Computed values

- YAuBi in F4̄3m, (110)-oriented surface: r²SCAN+rVV10 work function 4.05 eV
- Tl₂PdSe₂ in Cmmm, (010)-oriented surface: r²SCAN+rVV10 surface energy 0.42 J/m²
- ZnIn₂S₄ in P2₁/m: r²SCAN+rVV10 volume 22.9 Å³ per atom [lab value: ZnIn2S4 (R3m): volume 22.90 Å³/atom (diffraction)]
- ATO-type SiO2 at 207 K and 6 bar, 10% Kr in Ar: VASP (PBE-D3) selectivity 31.9
- Ca5Bi3 in P63/mcm: r2SCAN largest atomic moment 0.07 μB, magnetisation 0.04 T, size of the spin polarisation at Fermi level 18 %
- Si: the Si(001) surface with 2 As, 1 P and 1 H added, structure 63856a: our DFT code (PBEsol) energy from the start 0.09 eV
- BaBe3O4 in P-62c: r2SCAN volume 10.8 Å³ per atom
- rock-salt ThAs, (100)-oriented surface: RPBE adsorption energy of H by RPBE 0.27 eV, adsorption energy of CO by RPBE -0.46 eV, adsorption energy of H less that of CO by RPBE 0.74 eV
- SiC: 4H-SiC with 2 C and 1 O added, and 1 Si removed, structure 36131b: our DFT code (PBEsol) energy from the start -5.00 eV
- Σ7(213̄0) titanium bicrystal with both Cu and Ni at the interface: VASP (PBEsol) work of separation 3.71 J/m², segregation energy -0.653 eV per solute
- NaBaBi in P6̄2m: r²SCAN+rVV10 net moment 0.00 μB per atom
- UCu₂Si₂ in I4/mmm: r2SCAN largest atomic moment 2.35 μB, magnetisation 0.00 T, size of the spin polarisation at Fermi level 0.0 %, lead of parallel spins over the best other order -4 meV per magnetic atom [lab value: ordered moment 2 μB (for U, neutron powder diffraction), net moment 0.35 μB/atom (at 2 K, by magnetisation measurements, on a single crystal)]
- Rb₃W₂Mo₄As₆ in I4/mmm: r2SCAN volume 23.2 Å³ per atom
- BaRhIn3 in Pm-3m, (310) surface: r2SCAN surface energy 0.80 J/m²
- LiPbI3 in P3m1: r²SCAN+rVV10 density 5.12 g/cm³, energy above competing phases 36 meV/atom, cohesive energy 2.77 eV/atom
- ScAlCO in P3m1: r²SCAN+rVV10 density 3.59 g/cm³, energy above competing phases 11 meV/atom, cohesive energy 6.58 eV/atom